DFT results

Task: estimate the hybrid DFT (HSE06) result for HfIr$_{2}$B$_{2}$ (I4/mmm).
Answer: atomic volume 12.2 Å³/atom

Task: estimate the SevenNet-0 (machine-learned potential) result for ordered YSb$_{0.2}$As$_{0.8}$ (Immm).
Answer: atomic volume 26.0 Å³/atom

Task: estimate the HSE06+D3(BJ) result for ordered Ge$_{0.5}$Sn$_{0.5}$STe (P3m1).
Answer: atomic volume 24.2 Å³/atom

Q: What does rMS-RPBEl give for Zr2Pt3Al (R-3m)?
A: The atomic volume is 17.0 Å³/atom.

Task: estimate the HISS result for Ta$_{5}$Mo (P$\bar{1}$).
Answer: atomic volume 17.7 Å³/atom

Task: estimate the WC result for RbKLaYO$_{4}$ (P2/m).
Answer: atomic volume 17.4 Å³/atom

Q: What does mBEEF give for Ta$_{4}$VC$_{2}$N$_{3}$ (P3m1)?
A: The atomic volume is 10.5 Å³/atom.

Task: estimate the HISS result for Pt$_{2}$Ag$_{3}$ (R$\bar{3}$m).
Answer: atomic volume 16.2 Å³/atom

Task: estimate the Stillinger-Weber (force field) result for ZnTe (zinc telluride) (P6$_{3}$mc) (at 4 GPa).
Answer: atomic volume 26.6 Å³/atom
In experiments on ZnTe (F-43m) at ambient pressure, the volume is 28.22 Å³/atom (diffraction).

Task: estimate the optB88-vdW result for Pd$_{2}$AuAgSn (P3m1).
Answer: atomic volume 19.4 Å³/atom

Q: What does DFT (PBEsol) give for ZrGe (zirconium monogermanide) (Fm$\bar{3}$m)?
A: The atomic volume is 19.8 Å³/atom.

Task: estimate the DFT (LDA) result for Sn3Pb2Si3 (Amm2) (at 1 GPa).
Answer: atomic volume 28.8 Å³/atom